DFT results

Calculations on Fr$_{4}$SeCl$_{2}$ [Cmmm, orthorhombic] with DFT (r2SCAN) yield a shear modulus G of 3 GPa and an elastic modulus (E) of 9 GPa.
Calculations on HfSi2As2S2 [P-3m1] with hybrid DFT (HSE06) yield a computed minimum direct energy gap of 1.53 eV.
Calculations on CaCo2GeO6 [C2/m] with DFT (r2SCAN) yield a net magnetic moment μ of 0.00 μB per atom.
With DFT (r2SCAN), we obtain for NbWReS$_{6}$ [P2$_{1}$/m, monoclinic] a mass per unit volume of 6.26 g/cm^3, an E$_{compound}$ − E$_{competing}$ phases of -59 meV per atom and an atomization energy per atom of 5.40 eV/atom.
With DFT (r2SCAN), we obtain for the (101) surface of Eu3Ta2O8 [I41/a] a surface energy σ of 0.90 J m⁻².
Calculations on W$_{2}$Si$_{3}$O$_{12}$ [P2$_{1}$3, cubic] with DFT (r2SCAN) yield an average volume per atom of 14.7 A^3/atom.
Experimentally, KI (Fm-3m) has a volume of 43.78 Å³/atom (diffraction). With DFT (r2SCAN), we obtain for potassium iodide [P6$_{3}$/mmc, hexagonal] an average volume per atom of 44.7 A^3/atom.
With DFT (r2SCAN), we obtain for LaAsO [I41/amd] an average volume per atom of 20.3 A^3/atom.
Calculations on zirconium triselenide [P2$_{1}$/m, monoclinic] with hybrid DFT (HSE06) yield a smallest vertical energy difference, up to 5 eV, between the electron band and the next band near the conduction band edge in HSE06 of 0.19 eV and a HSE06 limited electron DOS mass of 0.80 m₀.
With DFT (r2SCAN), we obtain for Li$_{2}$Lu$_{2}$Y$_{4}$N$_{7}$ [R3m, rhombohedral] a mass per unit volume of 6.85 g/cm^3, an E$_{compound}$ − E$_{competing}$ phases of 57 meV per atom, an atomization energy per atom of 5.75 eV/atom and a DOS(E$_{F}$) of 0.37 per eV per atom.
With an independent-particle absorption spectrum (r2SCAN+rVV10, shifted to HSE06's gap), we obtain for Mn$_{2}$ZnAl$_{6}$Sb$_{6}$Te$_{3}$ [R3, rhombohedral] (gap: HSE06, wavelength: 248, thickness: 500) a computed absorption onset relative to the band gap of 0.30 eV, a n(248 nm) of 2.47 and a refractive-index anisotropy at 248 nm of 0.324.
Calculations on KCaCdAlS$_{4}$ [Pc, monoclinic] with DFT (r2SCAN) yield a mass per unit volume of 2.88 g/cm^3, an E$_{compound}$ − E$_{competing}$ phases of 109 meV per atom and an atomization energy per atom of 3.90 eV/atom.
Calculations on BAsO$_{3}$ [Pna2$_{1}$, orthorhombic] with DFT (r2SCAN) yield a formation enthalpy of -1.88 eV/atom.
With hybrid DFT (HSE06), we obtain for Na$_{3}$Ba$_{2}$NbP$_{4}$ [Cmc2$_{1}$, orthorhombic] a computed minimum direct energy gap of 1.90 eV and a mass per unit volume of 3.27 g/cm^3.
With r2SCAN+rVV10, we obtain for Po$_{2}$Te$_{3}$ [R$\bar{3}$m, rhombohedral] a bulk elastic modulus of 52 GPa.
When Al2SiO5 (sillimanite, Pnma) is measured, the thermal conductivity is 9.09 W/(m K) (polycrystal, 298 K). Calculations on Al$_{2}$SiO$_{5}$ [I4$_{1}$/amd, tetragonal] (temperature: 300) with DFT (r2SCAN) yield a c-axis κ$_{lat}$ at 300 K from first-principles Boltzmann transport (r²SCAN) of 9.66 W/(m·K).
Calculations on Cs$_{3}$As$_{4}$OCl$_{6}$F$_{7}$ [P1, triclinic] with hybrid DFT (HSE06) yield an average volume per atom of 30.8 A^3/atom.
Calculations on YSe2 [P4/nmm] with vdW-DF-cx yield an average volume per atom of 22.4 A^3/atom.
With DFT (r2SCAN), we obtain for Lu2O2(O2) [Fmmm] a formation enthalpy of -3.00 eV/atom.
When PbS (Fm-3m) is measured, the band gap is 0.4 eV (bulk). Calculations on PbS [P4/ncc] with hybrid DFT (HSE06) yield a computed band gap of 1.77 eV.
With HSEsol, we obtain for Ba$_{3}$V$_{2}$S$_{8}$ [R$\bar{3}$m, rhombohedral] a net magnetic moment μ of 0.00 μB per atom.
With r2SCAN+rVV10, we obtain for InGe$_{2}$P [Pmn2$_{1}$, orthorhombic] a computed minimum direct energy gap of 0.64 eV.
Calculations on RuPo$_{2}$ [Pa$\bar{3}$, cubic] with DFT (r2SCAN) yield a net magnetic moment μ of 0.00 μB per atom.
With hybrid DFT (HSE06), we obtain for Zn3(PO4)2 [C2/c] a net magnetic moment μ of 0.00 μB per atom.